{"formula": "Ag2PbBeS4", "sg": "I-4", "xc": "r²SCAN+rVV10", "bulk elastic modulus [GPa]": 65}
{"formula": "Nb36O37", "sg": "Cmmm", "xc": "r2SCAN", "shear modulus [GPa]": 139, "Young modulus [GPa]": 354}
{"formula": "KNaTiGeO5", "sg": "P4/nmm", "xc": "derived from HSE06, and from the study of self-trapping (r²SCAN, with the carrier's self-interaction removed), with any spin-orbit correction", "calculated band gap (including any spin-orbit correction) minus the self-trapped electron level depth [eV]": 3.03}
{"formula": "Ir2TaGa", "sg": "I4/mmm", "xc": "r2SCAN", "theoretical density [g cm⁻³]": 17.60, "decomposition energy (negative if stable) [meV per atom]": -5, "cohesive energy (E_coh) [eV/atom]": 6.92, "Fermi-level density of states [per eV per atom]": 0.15}
{"formula": "Ba4Zn4Ge19", "sg": "I-42m", "case": "(100) surface", "xc": "r2SCAN", "workfunction [eV]": 3.38}
{"formula": "SiSe2", "sg": "P-4m2", "measured": "SiSe2 (Ibam): volume 28.28 Å³/atom (diffraction)", "xc": "HSE06+D3", "cell volume per atom [Å³/atom]": 23.5}
{"formula": "Fe3Ni", "sg": "Cmmm", "xc": "r2SCAN", "theoretical density [g cm⁻³]": 8.18, "decomposition energy (negative if stable) [meV per atom]": 38, "cohesive energy (E_coh) [eV/atom]": 4.69, "Fermi-level density of states [per eV per atom]": 0.71}
{"formula": "Rb2GeCl4", "sg": "Pnma", "xc": "r²SCAN+rVV10", "theoretical density [g cm⁻³]": 3.04, "decomposition energy (negative if stable) [meV per atom]": 5, "cohesive energy (E_coh) [eV/atom]": 3.33}
{"formula": "Cd6(OH)S5Cl", "sg": "P21/m", "xc": "HSE06+D3", "calculated lowest direct bandgap [eV]": 2.34, "bandgap calculated with spin–orbit coupling (SOC) [eV]": 2.33, "theoretical density [g cm⁻³]": 4.75, "decomposition energy (negative if stable) [meV per atom]": 31}
{"formula": "(11-2) Y4Al4O11 surface", "sg": "P1", "xc": "r2SCAN", "E_surf [J/m2]": 1.53}
{"formula": "KSr2Y2Ge2O8(AsO4)", "sg": "I41/acd", "xc": "HSE06", "net magnetic moment μ [μB per atom]": 0.00}
{"formula": "V2SiO4", "sg": "Pnma", "xc": "r²SCAN+U", "calculated lowest direct bandgap [eV]": 2.28}
{"formula": "Hg3Sb4Te4F28", "sg": "P-1", "xc": "r²SCAN+rVV10", "E_form [eV/atom]": -2.15}
{"formula": "(010) PbCd2O4 surface", "sg": "Pbam", "xc": "r2SCAN", "E_surf [J/m2]": 0.93}
{"formula": "Mg2RuIrSi2", "sg": "P-4m2", "xc": "r2SCAN", "net magnetic moment μ [μB per atom]": 0.00}
{"formula": "(11-22) Ta4Rh3 surface", "sg": "P6/mmm", "xc": "r2SCAN", "E_surf [J/m2]": 2.59}
{"formula": "(01-12) TaW2 surface", "sg": "P-3m1", "xc": "r2SCAN", "workfunction [eV]": 4.28}
{"formula": "Y6RuO12", "sg": "R-3", "xc": "r2SCAN", "theoretical density [g cm⁻³]": 5.38, "decomposition energy (negative if stable) [meV per atom]": 15, "cohesive energy (E_coh) [eV/atom]": 6.70}
{"formula": "SbAsTe3", "sg": "C2/m", "xc": "r²SCAN+rVV10", "bulk elastic modulus [GPa]": 25}
{"formula": "SrAgAsO4", "sg": "Cmcm", "xc": "r²SCAN+U, scaled to measurement", "E_em(Mn²⁺) from r²SCAN+U [eV]": 2.23}
{"formula": "(331) LiMgPtAl surface", "sg": "F-43m", "xc": "r2SCAN", "E_surf [J/m2]": 1.18}
{"formula": "Ni5Zn3GaAs", "sg": "Cm", "xc": "r²SCAN+rVV10", "net magnetic moment μ [μB per atom]": 0.00}
{"formula": "V6Rh28Cd7Zn18Si", "sg": "Cm", "xc": "r2SCAN", "bulk elastic modulus [GPa]": 150}
{"formula": "LiMn2Si2Te6", "sg": "P312", "xc": "r2SCAN", "cell volume per atom [Å³/atom]": 27.2}
{"formula": "AgCuZnSiS4", "sg": "Pna21", "case": "(100) surface", "xc": "r2SCAN", "E_vac − E_VBM [eV]": 5.65}
{"formula": "ZnMnF6", "sg": "R-3", "case": "start: r²SCAN", "xc": "spin-polarised G₀W₀@r²SCAN", "lowest empty d level relative to the conduction band minimum (G0W0 on top of r²SCAN) [eV]": 0.00}
{"formula": "cubic boron arsenide", "case": "Ge on the As site", "xc": "the study of a defect (r²SCAN, against HSE06's band edges)", "E_form (mid-gap Fermi level, growth conditions favoring the defect) [eV]": 0.88}
{"formula": "Hf5Ta2W2C9", "sg": "P-3m1", "xc": "r2SCAN", "E_form [eV/atom]": -0.80}
{"formula": "Ru2Ta3O10", "sg": "P21/c", "xc": "r2SCAN", "theoretical density [g cm⁻³]": 8.79, "decomposition energy (negative if stable) [meV per atom]": 65, "cohesive energy (E_coh) [eV/atom]": 6.72, "Fermi-level density of states [per eV per atom]": 0.13}
{"formula": "Fe3Pd13", "sg": "Amm2", "xc": "r2SCAN", "net magnetic moment μ [μB per atom]": 0.90}
{"formula": "W2As3S4", "sg": "P312", "xc": "vdW-DF-cx", "cell volume per atom [Å³/atom]": 21.5}
{"formula": "(10-11) Mg4Zn7Al10 surface", "sg": "P-3", "xc": "r2SCAN", "E_surf [J/m2]": 0.88}